Bi$_2$Ge$_3$O$_9$ [P6$_3$/m], +0.5% biaxial strain in the (0001) plane by PET-OMat-S+D3(BJ) (machine-learned potential) -> V/N 15 Å³ per atom; vs experiment: unstrained Bi2Ge3O9 (P63/m): volume 14.86 Å³/atom (diffraction)
GaCuOSe [P3m1] by MS2 (remark: doubtful: it includes the strain energy of another functional's geometry) -> enthalpy of formation -0.6 eV atom⁻¹